Q: What does DFT (r2SCAN) give for YAl3N4 (P3m1) (on the lattice of ScAl3N4)?
A: The computed smallest direct gap is 3.009 eV.

Task: estimate the PBE+D3(BJ) result for InZnBiS4 (I-4) (at 0.5 GPa).
Answer: computed smallest direct gap 1.995 eV

Q: What does PET-OMat-S (machine-learned potential) give for Mg3ZnO4 (Pm-3m)?
A: The volume is 10 Å³ per atom.

Task: estimate the MACE-MPA-0 (machine-learned potential) result for Te2MoO9 (P4/mmm).
Answer: volume 14 Å³ per atom

Task: estimate the hybrid DFT (HSE06) result for TiSiC2 (P3m1).
Answer: computed band gap 1.9 eV

Q: What does DFT (PBEsol) give for Mn4GaAlB4 (C2/m)?
A: The net magnetic moment is 0.2 μB per atom.

Q: What does DFT (PBE) give for LiSbS2 (P-3m1)?
A: The computed band gap is 1.0 eV.

Task: estimate the DFT (PBE) result for YbO (Fm-3m) (remark: 4f levels left out).
Answer: hole mass (harmonic mean over directions) 0.671 m_e

Task: estimate the PET-OMat-S (machine-learned potential) result for a sheet of WMoS4 (+2% biaxial strain in its plane).
Answer: lowest optical phonon at the zone centre (negative if imaginary) 138.2 cm⁻¹

Q: What does DFT (PBE) give for Fe3CoMn2 (P3m1) (remark: doubtful: it includes the strain energy of another functional's geometry)?
A: The formation energy is 0.1 eV per atom.

Q: What does PBE+D3(BJ) give for HfSSe (P3m1) (remark: without LO-TO splitting)?
A: The highest zone-center phonon frequency is 304 cm⁻¹.

Q: What does PET-MAD-S 1.6+D3(BJ) (machine-learned potential) give for 2H-CuInO2 (P63/mmc) (+1.6% biaxial strain in the (11-20) plane, other dimensions held) (remark: without LO-TO splitting)?
A: The highest zone-center phonon frequency is 680 cm⁻¹.
As measured, unstrained CuInO2 (3-layer polytype, R-3m) has a highest zone-centre phonon of 678 cm⁻¹ (powder, Raman).

Task: estimate the DFT (PBE) result for Sc2InAl2N5 (C2/m).
Answer: computed band gap 1.8 eV

Task: estimate the DFT (PBE) result for HfTiFe2H2 (Amm2) ((001) plane strained biaxially by -1.6%).
Answer: volume 10 Å³ per atom

Task: estimate the DFT (LDA) result for Ga6SbBi5 (Pmm2) (+1.6% uniaxial strain along [100]).
Answer: density of states within about 0.4 eV of the Fermi level 0.107 states/eV per atom

Q: What does AM05 give for SiGe (R-3m)?
A: The shear modulus (Hill average) is 56.10 GPa, the Young's modulus (Hill average) is 136.4 GPa, the elastic constant C11 is 162.4 GPa, the elastic constant C12 is 43.54 GPa and the elastic constant C13 is 34.31 GPa.

Q: What does DFT (PBE) give for Ta3Te2 (Aem2)?
A: The density is 9.828 g/cm³, the mean distance to the nearest neighbour is 2.769 Å, the lattice constant a is 7.845 Å, the lattice constant b is 23.46 Å, the lattice constant c is 5.860 Å and the mean distance from the Te site to its first shell of neighbours is 2.832 Å.

Q: What does r2SCAN+rVV10 give for Zn2Cd3Sn3O8 (P4mm) (at 2 GPa)?
A: The density of states within about 0.4 eV of the Fermi level is 0.210 states/eV per atom.

Task: estimate the DFT (r2SCAN) result for BaAl2ZrO6 (P4/mmm).
Answer: mean electron effective mass 0.65 electron masses

Task: estimate the DFT (PBEsol) result for CV2 (P-3m1).
Answer: density of states within about 0.2 eV of the Fermi level 0.541 states/eV per atom and mean Fermi velocity 2.219 10⁵ m/s

Task: estimate the DFT (PBEsol) result for ReSSe (P3m1).
Answer: density of states within about 0.4 eV of the Fermi level 0.701 states/eV per atom

Q: What does DFT (PBE) give for Cr2FeSi2P10 (P2_1/c)?
A: The lattice constant a is 4.912 Å, the lattice constant b is 13.71 Å, the lattice constant c is 7.120 Å and the β of the conventional cell is 102.7 °.

Q: What does mBJ give for MnI2 (C2/m) (+3.6% [010] uniaxial strain) (remark: doubtful)?
A: The mean electron effective mass is 1.67 electron masses.

Q: What does revPBE give for CdZn5S6 (P3m1)?
A: The volume is 22 Å³ per atom.